DFT results

Calculations on In2Si2S3O3 (P1) (-1% uniaxial strain along [001]) with DFT-HSE06 yield a distance from silicon to the furthest atom in its first coordination sphere of 1.645 Å and a mean transverse normal strain of 0.271 %.

With r2SCAN-L, we obtain for dicopper tin trisulfide (#44) (under biaxial strain of +2% in the (001) plane, other dimensions fixed) a density of states N(E) averaged over approximately E_F ± 0.2 eV of 0.074 states/eV per atom.

Calculations on Zr5Cr (#65) with PBEsol+SOC yield a density of states N(E) averaged over approximately E_F ± 0.2 eV of 1.596 states/eV per atom, a largest single-site spin moment (m_max) of 1.950 μB and a max. abs. orbital moment on a single atom of 0.041 μB.

Calculations on Al2BP3 (P3m1) (+3% uniaxial strain along [0001], other dimensions held) with PET-OMat-S (machine-learned potential) yield an elastic strain energy of 10.57 meV per atom and a uniaxial stress (tension positive) of 6.255 GPa.

Calculations on Zn2SnSiAs4 (#121) (at 1 gigapascals) with DFT-r2SCAN yield a V/N of 22.9 A^3/atom.

Calculations on Ge2Sn2S3Se (#8) with SevenNet-l3i5 (machine-learned potential) yield an incompressibility of 33 GPa.

In experiments on EuAg5 (P6/mmm), the volume is 21.17 Å³/atom (diffraction). With DFT-r2SCAN, we obtain for EuAg5 (#216) a V/N of 20.3 A^3/atom.

Calculations on SnSi2Ge2O9 (#5) with MACE-MPA-0 (machine-learned potential) yield a formation energy from the elements of -2.20 eV atom⁻¹.

With optB86b-vdW, we obtain for IrAg7 (#225) a V/N of 16.6 A^3/atom.

Calculations on NbMoSeTe3 (#156) with rVV10 yield a spin polarization P close to the Fermi level of -14.27 % and a largest single-site spin moment (m_max) of 0.349 μB.

With DFT-HSE06, we obtain for Li2MgBr4 (#65) a computed E_g of 5.83 eV.

Calculations on ordered Al1.5In0.5S3 (#8) (+3% (001) biaxial strain) with r2SCAN+D4 yield a lowest zone-centre optic mode frequency (negative when imaginary) of 62.72 cm-1, an average electronic part of the relative permittivity of 4.029 and an orientationally averaged refractive index in the long-wavelength limit of 2.007.